Calculated properties

crystal, space group, case, functional, remark, result, lab value
monoclinic O₂Zr, "P2₁/c, No. 14", -, HSE06, -, theoretical minimum vertical band gap 5.299 eV, "smallest direct gap = 5.3 eV (monoclinic, electron energy loss spectroscopy)"
Al₂LaO₆Y, "I-42m, No. 121", 1.5 GPa, PBEsol, doubtful, harmonic mean of the directional hole effective masses 1.075 m0, -
AlGaP₂, "P-4m2, No. 115", +1.5% [001] uniaxial strain, PBEsol, -, strain energy 1.261 meV per atom; longitudinal stress in uniaxial tension (+) or compression (−) 1.397 GPa, -
AlCu₄In₃O₈, "P2/m, No. 10", 4 GPa, r2SCAN, -, theoretical bandgap energy 1.0 eV, -
Mg2ZnO3, P-3m1, +1.6% uniaxial strain along [0001], AM05+U, without LO-TO splitting, top zone-centre optical mode 618 cm^-1, -
1T-NiTe2, P-3m1, +2% biaxial strain in the (0001) plane, r2SCAN+rVV10, -, mean atomic volume 23 Å3/atom, unstrained NiTe2 (P-3m1): volume = 22.94 Å³/atom (diffraction)
C₄HfNb₂V, "R3m, No. 160", -0.5% isotropic strain within the (0001) plane, PBE, -, mean atomic volume 11 Å3/atom, -
I₃P₃Sc₈, "C2/m, No. 12", -, LDA, -, theoretical bandgap energy 0.0 eV, -
Ag₃Ni₃Sn₂, "P4mm, No. 99", 6 GPa, PBEsol, -, mean atomic volume 15 Å3/atom, -
Li₂O₆SbTa, "R3, No. 146", -, LDA, -, elastic constant C13 103.7 GPa; elastic constant C33 299.6 GPa; elastic constant C44 128.5 GPa; VRH Poisson's ratio 0.211; longitudinal sound speed in the polycrystalline material 6.604 km/s; S-wave velocity of the polycrystalline material 3.998 km/s, -
Re4STe7, Cm, -, LDA, doubtful: it includes the strain energy of another functional's geometry, formation energy from the elements 0.0 eV/atom, -
Ge₄PdPt₂Ru, "Pm, No. 6", -, PBEsol, -, mass per unit volume 11.72 g/cc; mean nearest-neighbour (NN) spacing 2.472 Å; lattice parameter along the a axis 5.556 Å; b 3.646 Å; lattice constant c 6.213 Å; angle β between the conventional lattice vectors a and c 90.29 degrees, -
pyrite IrO₂, -, -, revPBE, -, VRH Poisson's ratio 0.290; longitudinal sound speed in the polycrystalline material 6.233 km/s; S-wave velocity of the polycrystalline material 3.388 km/s; θD from elastic constants 521.5 K, -
ReMoO6, Cmmm, +1.5% biaxial strain in the (100) plane, PBE, -, average in-plane stress (σxx + σyy)/2 (tensile > 0) 6.388 GPa, -
CdCu₅O₆, "P3m1, No. 156", -, MACE-MPA-0 (machine-learned potential), -, K0 116 GPa, -
Pb₃SSnTe₃, "P4/mmm, No. 123", "biaxially strained by +1% in the (001) plane, cell otherwise fixed", SevenNet-l3i5 (machine-learned potential), -, strain energy 2.090 meV per atom; average in-plane stress (σxx + σyy)/2 (tensile > 0) 0.994 GPa, -
HgS₃Te₃Zn₅, "P3m1, No. 156", -, Stillinger-Weber (force field), -, elastic constant C44 25.78 GPa; VRH Poisson's ratio 0.331; longitudinal sound speed in the polycrystalline material 4.794 km/s; S-wave velocity of the polycrystalline material 2.408 km/s; θD from elastic constants 274.9 K, -
W3MoGeSi7, I4mm, -, SevenNet-0 (machine-learned potential), -, K0 201 GPa, -
CoFe₂Pt₂, "I4mm, No. 107", -, PBEsol, doubtful, magnetic moment 1.6 μB/atom, -
wurtzite CdS, "P6₃mc, No. 186", -2.4% [11-20] uniaxial strain, SevenNet-l3i5 (machine-learned potential), -, mean atomic volume 26 Å3/atom, unstrained CdS (P63mc): volume = 25.12 Å³/atom (diffraction)
AlLuO₆ScY, "R3, No. 146", in the LuInScAlO₆ lattice, WC, -, average electron effective mass 1.98 m0, -
vesignieite (BaCu₃H₂O₁₀V₂), "C2/m, No. 12", +2% isotropic strain within the (010) plane, PET-MAD-S 1.6 (machine-learned potential), -, strain energy 4.002 meV per atom; average in-plane stress (σxx + σyy)/2 (tensile > 0) 2.647 GPa, -
CdNd, "Pm-3m, No. 221", +2% isotropic strain within the (110) plane, LAK, -, magnetic moment 2.0 μB/atom, -
FO₇V₃, "Cmmm, No. 65", -, PBE+U, -, largest local spin magnetic moment μ_spin 0.000 Bohr magnetons, -
hexagonal LiSbZn, "P6₃mc, No. 186", -, HSE06+D3(BJ), -, theoretical minimum vertical band gap 1.095 eV, -
CdYPd, P-62m, -, SevenNet-0 (machine-learned potential), -, mean atomic volume 22 Å3/atom, -
VO2, I4/mmm, -, PBEsol, -, formation energy from the elements -2.4 eV/atom, VO2 (P21/c): formation enthalpy = -2.47 eV/atom (298 K)
Heusler AlFe₂V, -, -, PBE, -, lattice parameter along the a axis 5.701 Å; mass per unit volume 6.796 g/cc; mean nearest-neighbour (NN) spacing 2.469 Å, a = 5.762 Å (L2_1)
BiNa₂NbO₆, "R3, No. 146", in the Na₂TaNbO₆ lattice, vdW-DF-C09, -, average electron effective mass 0.64 m0, -
Co2GaO4, I41/amd, -, PBE+U, -, lattice parameter along the a axis 5.888 Å; lattice constant c 8.492 Å, -
HfO2, P42/nmc, -1% uniaxial strain along [001], HSE06@PBE, -, theoretical bandgap energy 6.4 eV, unstrained HfO2 (phase not stated): band gap = 5.78 eV
Mn2FeCo3Ni6, Pmm2, -, PBE, -, theoretical bandgap energy 0.0 eV, -